First-principles data

Formula, Space group, System, expt., Functional, Remark, Result
rock-salt YSe, "Fm-3m, No. 225", uniaxial strain ε = +0.8% along [001], unstrained YSe (Fm-3m): volume = 23.76 Å³/atom (diffraction), HSE06, -, atomic volume 24 Å³ per atom
PuO, "R-3m, No. 166", -, -, r2SCAN, -, magnetic moment per atom 0.0 Bohr magnetons per atom
Mg3Hg3Se2Te4, P3m1, -, -, PBEsol, -, isotropic shear modulus μ (Hill approximation) 12.90 GPa; Young's modulus (Voigt–Reuss–Hill average) 35.04 GPa; C11 61.02 GPa; C12 36.17 GPa; C13 28.45 GPa; C33 61.71 GPa
Sr3Ga2Se6, I4/mmm, -, -, HSE06, -, density of states within about 0.4 eV of the Fermi energy 0.144 states/eV per atom
Nb2Ru, I4/mcm, -, -, SevenNet-l3i5 (machine-learned potential), -, C44 6.14 GPa; polycrystalline Poisson's ratio ν (Hill average) 0.475
TlLuTe2, P63/mmc, -, -, r2SCAN, -, bulk modulus K 35 GPa
Mg4MnCd3S4Te4, "Cm, No. 8", uniaxial strain ε = +4.5% along [010], -, MACE-MPA-0+D3(BJ) (machine-learned potential), -, strain energy per atom 7.023 meV atom⁻¹; applied uniaxial stress (σ > 0 for tension) 1.736 GPa
SrAg2Se2, "C2/c, No. 15", -, -, HSE06, -, theoretical smallest valence-to-conduction band gap at the same k-point 1.454 eV; hole effective mass (harmonic mean over directions) 0.670 m_0
Ca2Ta2O7, "Fd-3m, No. 227", -, -, PBEsol, -, theoretical smallest valence-to-conduction band gap at the same k-point 2.353 eV
Co7Al, Fm-3m, +2.25% biaxial strain in the (001) plane, -, PBEsol, -, atomic volume 11 Å³ per atom
Rb2Ag2HfSe4, "C222, No. 21", -, -, PBEsol, without LO-TO splitting, maximum zone-center phonon frequency (no LO-TO splitting) 239 1/cm
Al4Zr2C5, "R-3m, No. 166", -, -, LDA, -, density of states within about 0.4 eV of the Fermi energy 0.174 states/eV per atom
MoAl2, I4/mmm, -, "MoAl2 (phase not stated): band gap = 0 eV (metallic, no gap)", HSE06, -, theoretical E_g 0.0 eV
Zn2Sb2O7, "C2/m, No. 12", uniaxial strain ε = +2.4% along [001], -, PBEsol, -, electron effective mass m* 0.26 m_0
MnO3Cl, "Cmc21, No. 36", external pressure of 6 GPa, -, MACE-MPA-0+D3(BJ) (machine-learned potential), -, atomic volume 15 Å³ per atom
Ga2TeSe, "P63mc, No. 186", -, -, MACE-MPA-0+D3(BJ) (machine-learned potential), -, atomic volume 27 Å³ per atom